DFT results

GGA-PBE run on ordered Ge0.75Si0.25 (P3m1) finished: theoretical band-gap energy = 0.15 eV
SevenNet-0 (machine-learned potential) run on VCaS3 (P4mm) (remark: doubtful: it relaxed to a cell whose proportions differ from the given one's by over 8%) finished: lowest Γ-point phonon frequency excluding acoustic modes (imaginary reported as negative) = 69.15 1/cm
GGA-PBEsol run on ordered SnSe0.5Te0.5 (Cm), under uniaxial strain of -0.75% in the [001] direction finished: theoretical band-gap energy = 0.00 eV
LDA run on Cd3S2Se (I-4m2) finished: C33 = 74.27 GPa, C44 = 25.34 GPa, Voigt-Reuss-Hill Poisson ratio ν_VRH = 0.369, vL (polycrystal) = 4.030 km s⁻¹, transverse elastic wave velocity in the polycrystal = 1.834 km s⁻¹, Debye temperature (elastic) = 209.3 K
r²SCAN run on NbHfCaCsO6 (F-43m) (remark: doubtful) finished: directional harmonic mean hole mass ⟨1/mh*⟩⁻¹ = 1.463 m_e
BLYP run on ordered ZnTe0.5S0.5 (P-4m2) finished: lowest Γ-point phonon frequency excluding acoustic modes (imaginary reported as negative) = 61.39 1/cm
GGA-PBEsol run on SnSi4C2Ge3 (Cm), +2% biaxial strain in the (001) plane finished: average volume per atom = 17.9 Å3/atom
LDA run on Mg4As2Te (P-6m2), in the Mg4As2Se lattice finished: theoretical band-gap energy = 0.78 eV
r2SCAN+D3(BJ) run on Sn3SrO4, isolated sheet (remark: doubtful) finished: CBM depth below vacuum = 3.64 eV
LDA run on NiCl2 (Fm-3m), external pressure of 3 GPa finished: magnetic moment = 0.67 μB per atom
LDA run on InCuO2 (P3m1) finished: ΔEf = -1.10 eV/atom
GGA-PBEsol run on monoclinic WO3 (P21/c), (001) in-plane biaxial strain of +0.8% finished: maximum distance from W to its first-shell neighbors = 2.057 Å, lattice strain Δd/d0 of the (001) planes = -0.464 %
SevenNet-l3i5 (machine-learned potential) run on Cu2AgSn (Fm-3m) finished: average volume per atom = 16.2 Å3/atom
r2SCAN+D3(BJ) run on ordered GaTe0.25Se0.75 (P2/m) finished: unit-cell edge length a = 6.624 Å, lattice parameter b = 3.844 Å, lattice constant c = 16.35 Å, mass per unit volume = 5.133 g/cm³, average distance from each atom to its closest neighbor = 2.466 Å, conventional unit-cell parameter β = 90.91 degrees
HSE run on MgTiO3 (P4mm) finished: theoretical lowest direct band-gap energy E_dir = 5.015 eV [experimental value: MgTiO3 (geikielite, R-3): band gap 3.7 eV]
SCAN run on NiPtFe6 (P4/mmm), under uniaxial strain of +0.75% in the [110] direction finished: near-Fermi-level density of states (DOS, window half-width ≈ 0.2 eV) = 0.601 states/eV per atom, spin polarization near EF = -60.32 %, maximum local spin moment = 2.962 μB
PBEsol+D3 run on CdI2, sheet, -3% biaxial strain in its plane finished: theoretical band-gap energy = 2.26 eV
HSE06@PBE run on double perovskite Ba2YBiO6 (Fm-3m), on the lattice of Ba2YNbO6 finished: theoretical lowest direct band-gap energy E_dir = 4.197 eV
GGA-PBEsol run on NbScO4 (P-4m2) finished: theoretical lowest direct band-gap energy E_dir = 2.189 eV [experimental value: NbScO4 (monoclinic wolframite-type, P2/c): band gap 4.8 eV (powder, UV-vis diffuse reflectance)]
optB88-vdW run on SnZrPb2O6 (P4mm) finished: theoretical lowest direct band-gap energy E_dir = 2.602 eV
GW (G0W0@PBE) run on SnPbS4 (P3m1) finished: theoretical band-gap energy = 0.90 eV
GGA-PBEsol run on Ag4OS (P-43m) finished: unit-cell edge length a = 5.000 Å, mass per unit volume = 6.371 g/cm³, average distance from each atom to its closest neighbor = 2.090 Å
PET-MAD-S 1.6 (machine-learned potential) run on TiNb5W2C4 (Pm), +1.6% uniaxial strain along [001], other dimensions held finished: strain energy = 3.874 meV per atom, tension-positive uniaxial stress = 5.794 GPa
GW (G0W0@PBEsol) run on Li2O (Fm-3m), at 4.5 GPa finished: theoretical lowest direct band-gap energy E_dir = 8.335 eV
PET-MAD-S 1.6 (machine-learned potential) run on Al4GaYN6 (Cm) finished: shear modulus (VRH average) = 86.25 GPa, VRH Young's modulus = 223.2 GPa, Voigt-Reuss-Hill Poisson ratio ν_VRH = 0.294, vL (polycrystal) = 8.447 km s⁻¹, transverse elastic wave velocity in the polycrystal = 4.564 km s⁻¹, Debye temperature (elastic) = 667.7 K
rev-vdW-DF2 run on Ge2V2Te5 (P-3m1) finished: average volume per atom = 25.8 Å3/atom
PET-MAD-S 1.6+D3(BJ) (machine-learned potential) run on HfSn3S7Se (P3m1) finished: B0 = 37 GPa
GGA-PBE run on Mn2CoFeB4 (Pm) finished: magnetic moment = 0.59 μB per atom
SevenNet-0+D3(BJ) (machine-learned potential) run on ordered PbZr0.5Ti0.5O3 (P21/c) (remark: without LO-TO splitting) finished: maximum zone-center phonon frequency (no LO-TO splitting) = 777 1/cm
GGA-PBEsol run on NiAgSrAs2 (I-4m2), (001) in-plane biaxial strain of +2% finished: lattice strain Δd/d0 of the (001) planes = -2.260 %
GGA-PBE run on NbAs (I41md) finished: average volume per atom = 17.8 Å3/atom [experimental value: volume 17.39 Å³/atom (diffraction)]
SevenNet-0 (machine-learned potential) run on ordered In0.5Ga0.5P0.5Sb0.5 (Pmm2) finished: average volume per atom = 28.0 Å3/atom